crystal & space group & system & experimental value & theory & remark & result \\
\hline
InAlPSb & P3m1 & - & - & r2SCAN meta-GGA & - & volume 27.4 Å³/atom \\
CsKMnF6 & #216 & - & - & MACE-MPA-0 (machine-learned potential) & - & aggregate compressional wave velocity V_P 3.835 km/s; transverse acoustic velocity v_T in polycrystalline form 2.052 km/s; θ_D^el 256.2 K \\
HfVS4 & - & nanosheet, uniaxial strain ε_yy = +0.8%, y in-plane and ⊥ shortest lattice vector & - & DFT-LDA & - & work function Φ 5.95 eV \\
Bi8Te9 & #166 & (0001) biaxial strain, ε = +0.75% & unstrained Bi8Te9 (R-3m): volume 34.02 Å³/atom (diffraction) & GFN1-xTB (tight binding) & - & volume 30.9 Å³/atom \\
Pb3ZrTi2O9 & Pmm2 & - & - & r2SCAN meta-GGA & - & volume 13.6 Å³/atom \\
Ru3Rh & #187 & (0001) biaxial strain, ε = -1.5% & - & PET-MAD-S 1.6 (machine-learned potential) & without LO-TO splitting & highest-frequency Γ mode without LO–TO splitting 240 cm^-1 \\
HfGeO4 & P-421m & - & - & r2SCAN meta-GGA & - & heat of formation -2.70 eV/atom \\
ferroelectric LiNbO3 & R3c & -1% uniaxial strain along [11-20] & unstrained LiNbO3 (R3c): band gap 3.76 eV (powder, diffuse reflectance) & PBE0@PBE & - & theoretical band gap 6.13 eV \\
InGaS2 & #160 & (0001) biaxial strain, ε = -1% & - & PBE+D3(BJ) & - & ε_⊥ (normal to the (0001) plane) 0.572 % \\
pyrite-type magnesium ditelluride & - & (111) biaxial strain, ε = +3% & - & DFT (PBEsol) & - & strain energy E_s 11.76 meV atom⁻¹; average in-plane normal stress (+ tensile, − compressive) 2.107 GPa \\
InGa5P5As & P3m1 & - & - & HSE06@PBE & - & theoretical band gap 1.50 eV \\
Cd2PbO4 & #55 & - & - & DFT (PBEsol) & - & density of electronic states g(E) within roughly 0.4 eV on either side of the Fermi level 0.034 states/eV per atom \\
BaPbSn2O6 & #38 & - & - & DFT (PBE) & - & calculated density 7.770 g/cc; average nearest-neighbor distance 2.196 Å; lattice parameter a 4.195 Å; cell parameter along the b axis 8.354 Å; lattice parameter c 8.268 Å; average nearest-neighbor distance at the 4-coordinate Ba site 2.800 Å \\
tungstenite (tungsten disulphide) & #194 & at p = 0.5 GPa & WS2 (P63/mmc) at ambient pressure: band gap 1.4 eV (indirect, bulk) & HSE06@PBE & - & theoretical band gap 1.42 eV \\
Ga3TeSe2 & #8 & (001) biaxial strain, ε = -1.2% & - & DFT-LDA & - & theoretical band gap 0.35 eV \\
Al3PAs2 & Cc & - & - & r2SCAN meta-GGA & doubtful & electron effective mass 0.32 m0 \\